Buckingham (force field) predicts that rutile (TiO₂) has an energy per atom referenced to the Pbca structure of -59.25 meV/atom.

PBEsol predicts that a 2D sheet of HfTiTe₆ (remark: doubtful) has an electron work function of 4.88 eV.

optB88-vdW predicts that ScAlO₃ (#155) (+2.4% uniaxial strain along [0001]) (remark: doubtful) has a directionally averaged hole effective mass (harmonic mean) of 1.320 m₀.

PBEsol predicts that a 2D sheet of VNi₃Te₈ (+2.25% biaxial strain in its plane) has a net magnetization of 0.12 Bohr magnetons per atom.

PW91 predicts that WTi2V2C5 (R3m) has a DOS within ~0.2 eV of EF of 0.343 states/eV per atom.

PBEsol gives Ga₃Al₂P₂Sb₃ (#8) a volume of 25.0 A^3/atom.

PBE predicts that ScGa₂AlN₄ (#111) has a directionally averaged hole effective mass (harmonic mean) of 1.681 m₀.

Measurements on unstrained WSe2 (P63/mmc) find a smallest direct gap of 1.62 eV (spectroscopic ellipsometry). B3PW91 predicts that 2H-WSe₂ (#194) (+0.8% uniaxial strain along [1-100]) has a computed Eg^dir of 2.561 eV.